Compound & Symmetry & Theory & V/N [Å³/atom] & experiment \\
\hline
Nb2WRe5N12 & P321 & PBEsol & 11.2 & - \\
NaLiSnTe2 & Pnma & r2SCAN+rVV10 & 28.9 & - \\
cubic Fe$_{16}$Co$_{32}$Si$_{15}$ & Im$\bar{3}$m & r2SCAN & 11.0 & - \\
rhombohedral barium titanate & - & HSE06 & 12.9 & volume 12.83 Å³/atom (diffraction) \\
rhombohedral Ba$_{4}$Cu$_{5}$Ag & R3m & r2SCAN & 30.1 & - \\
CuInZrS3 & Cmcm & r2SCANh & 21.2 & - \\
tetragonal CsLaY$_{2}$F$_{10}$ & I4/mmm & r2SCAN+rVV10 & 14.9 & - \\
tetragonal chromium tantalate (CrTaO$_{4}$) & I4$_{1}$md & MS2 & 10.8 & - \\
orthorhombic ordered Sc$_{0.25}$Al$_{0.75}$N & Pmn2$_{1}$ & HSE06 & 11.2 & - \\
monoclinic Cs$_{3}$Li$_{2}$GeAsP$_{2}$ & C2/m & rev-vdW-DF2 & 27.8 & - \\
trigonal Ga$_{2}$AsTe & P$\bar{3}$m1 & r2SCAN+rVV10 & 26.6 & - \\
trigonal Ba$_{3}$Ir$_{2}$O$_{9}$ & P$\bar{3}$m1 & r2SCAN & 14.6 & - \\
monoclinic Li$_{2}$Sc$_{3}$Ti$_{4}$N$_{9}$ & C2/m & HSE06 & 9.9 & - \\
orthorhombic Mo$_{2}$Tc$_{2}$O$_{13}$ & Cmc2$_{1}$ & r2SCAN+U+rVV10 & 13.2 & - \\
rhombohedral ordered Rb$_{0.5}$Li$_{0.5}$Sn & R$\bar{3}$m & r2SCAN+rVV10 & 32.5 & - \\
trigonal Ni$_{2}$Sb & P$\bar{3}$m1 & r2SCAN & 16.9 & - \\
MgNi4In & F-43m & r2SCAN & 13.1 & - \\
monoclinic Al$_{2}$Si$_{34}$C$_{35}$O & Pm & r2SCAN & 10.4 & - \\
LaO & P3m1 & r2SCAN & 17.4 & - \\
alpha-PbO2-type germanium dioxide & - & r2SCANh & 9.0 & GeO2 (P42/mnm): volume 9.22 Å³/atom (diffraction) \\
monoclinic Li$_{2}$GaBS$_{4}$ & Pc & HSE06 & 17.4 & - \\
tetragonal Fe$_{2}$Rh$_{3}$Pd & P4/mmm & r2SCAN & 13.6 & - \\
La$_{3}$Al$_{5}$O$_{12}$ garnet & - & r2SCAN & 11.9 & - \\
tetragonal La$_{47}$RuAl$_{16}$ & I4/mmm & PBEsol & 28.9 & - \\
KBiZn2Se4 & P-3m1 & HSE06 & 27.0 & - \\
tetragonal ScGa$_{6}$ & P4/nbm & r2SCAN & 18.0 & - \\
ScHfCN & P4/nmm & r2SCAN & 12.0 & - \\
cubic LaPd$_{3}$S$_{4}$ & Pm$\bar{3}$n & LDA & 18.2 & - \\
cubic Mg$_{2}$Ir$_{6}$B & Fm$\bar{3}$m & r2SCAN & 13.9 & - \\
orthorhombic BiIn$_{2}$O$_{3}$F$_{3}$ & Pnma & r2SCAN+rVV10 & 14.2 & - \\
hexagonal BaSnGe$_{3}$O$_{9}$ & P$\bar{6}$c2 & r2SCAN & 15.3 & volume 15.04 Å³/atom (diffraction) \\
cubic titanium(IV) nitride (Ti$_{3}$N$_{4}$) & Pm$\bar{3}$m & r2SCAN+rVV10 & 10.1 & - \\